Calculated properties

compound, space group, lab value, functional, average volume per atom [Å³ per atom]
monoclinic C16H12, P21/c, "volume = 10.05 Å³/atom (293 K, diffraction)", r²SCAN+rVV10, 9
Sr2PaVS6, P21/c, -, r²SCAN, 24
tetragonal Ga4Ir5Ru, P4/mmm, -, r²SCAN, 14
orthorhombic AlLaRh, Pnma, -, r²SCAN, 21
rhombohedral AlBa2InPt6, R-3m, -, r²SCAN, 23
triclinic CoO6OsYb2, P-1, -, r²SCAN+U, 12
monoclinic Cr2F6Li, Pc, -, r²SCAN+U, 11
orthorhombic ordered Hf1.5Zr0.5Ni, Fmm2, -, r²SCAN, 18
tetragonal CdF6LiPd, P42nm, -, r²SCAN, 13
La3YCo2, C2/m, -, r²SCAN, 29
YPtAl11, C2/m, -, r²SCAN, 17
orthorhombic BiLa6Zn5, Cmmm, -, r²SCAN, 28